Calculated properties

Calculations on Cd2TeSe [Pna21] with hybrid DFT (HSE06) yield a computed smallest direct gap of 1.50 eV, a bandgap calculated with spin–orbit coupling (SOC) of 1.28 eV, a ρ of 5.59 g/cc and an energy relative to the most stable decomposition products of 9 meV/atom.

With hybrid DFT (HSE06), we obtain for Os₂TiSn [Fm3̄m] a computed smallest direct gap of 1.36 eV and a bandgap calculated with spin–orbit coupling (SOC) of 0.68 eV.

With hybrid DFT (HSE06), we obtain for Ra3(AsO4)2 [R-3m] a computed smallest direct gap of 6.04 eV and a bandgap calculated with spin–orbit coupling (SOC) of 5.74 eV.

Calculations on OsAsP [P2₁2₁2₁] with hybrid DFT (HSE06) yield a computed smallest direct gap of 1.70 eV and a bandgap calculated with spin–orbit coupling (SOC) of 1.25 eV.

With hybrid DFT (HSE06), we obtain for Mg₄Ti₇N₁₂ [C2] a computed smallest direct gap of 1.97 eV.

With hybrid DFT (HSE06), we obtain for YAsO₄ [P2₁/c] a computed smallest direct gap of 6.14 eV.

Calculations on KSi₃As₃ [Pbam] with hybrid DFT (HSE06) yield a computed smallest direct gap of 2.07 eV.

Calculations on BaV(BO₃)₂ [R3̄] with r2SCAN+U yield a computed smallest direct gap of 1.23 eV.

Calculations on Cd3Si2I6F8 [P-3] with hybrid DFT (HSE06) yield a computed smallest direct gap of 3.67 eV and a bandgap calculated with spin–orbit coupling (SOC) of 3.12 eV.

Calculations on Ba3H2Si2O6 [P-3m1] with hybrid DFT (HSE06) yield a computed smallest direct gap of 5.75 eV.

With HSEsol, we obtain for Na2Li2Sr2CaSi2N6 [Cm] a computed smallest direct gap of 3.56 eV, a bandgap calculated with spin–orbit coupling (SOC) of 3.35 eV, a ρ of 3.47 g/cc and an energy relative to the most stable decomposition products of 96 meV/atom.

Calculations on Ag₂ZnBe₃Al₂Te₈ [P1] with hybrid DFT (HSE06) yield a computed smallest direct gap of 2.71 eV.

Calculations on NaNbTe2 [R3m] with hybrid DFT (HSE06) yield a computed smallest direct gap of 1.19 eV and a bandgap calculated with spin–orbit coupling (SOC) of 0.76 eV.

With hybrid DFT (HSE06), we obtain for ordered BeSn₀.₅Si₀.₅P₂ [I4̄] a computed smallest direct gap of 1.89 eV.

Calculations on Ca₆Te₂O₁₃ [P1] with hybrid DFT (HSE06) yield a computed smallest direct gap of 4.67 eV and a bandgap calculated with spin–orbit coupling (SOC) of 4.52 eV.

Calculations on Sr4Cu2MgTe2Se2F4 [P-4m2] with hybrid DFT (HSE06) yield a computed smallest direct gap of 2.11 eV, a ρ of 5.11 g/cc and an energy relative to the most stable decomposition products of 58 meV/atom.

Calculations on Li₂SiTeSe₂ [Cmc2₁] with hybrid DFT (HSE06) yield a computed smallest direct gap of 2.97 eV and a bandgap calculated with spin–orbit coupling (SOC) of 2.69 eV.

Calculations on KV2Mo2O8(AsO4) [P1] with hybrid DFT (HSE06) yield a computed smallest direct gap of 2.75 eV and a bandgap calculated with spin–orbit coupling (SOC) of 2.72 eV.

Calculations on BaS [Pm-3m] with hybrid DFT (HSE06) yield a computed smallest direct gap of 2.55 eV and a bandgap calculated with spin–orbit coupling (SOC) of 2.46 eV. Experimentally, BaS (Fm-3m) has a band gap of 3.81 eV (an indirect gap, at an unstated temperature). Experimentally, BaS (NaCl structure, Fm-3m) has a smallest direct gap of 3.94 eV (2 K, at X).

With hybrid DFT (HSE06), we obtain for PdO₂ [Pnma] a computed smallest direct gap of 2.38 eV.

With hybrid DFT (HSE06), we obtain for Ca₂LaAgAsBr₅ [P3̄m1] a computed smallest direct gap of 2.19 eV and a bandgap calculated with spin–orbit coupling (SOC) of 2.02 eV.

With hybrid DFT (HSE06), we obtain for Ca4SbSe3 [Immm] a computed smallest direct gap of 0.94 eV.

With HSEsol, we obtain for La3MnW5ReO24 [P1] a computed smallest direct gap of 3.58 eV, a ρ of 6.65 g/cc and an energy relative to the most stable decomposition products of 44 meV/atom.

With DFT (r2SCAN), we obtain for GeO2 [Pnma] a computed smallest direct gap of 3.32 eV. In the lab, GeO2 (rutile, P42/mnm) shows a band gap of 4.68 eV.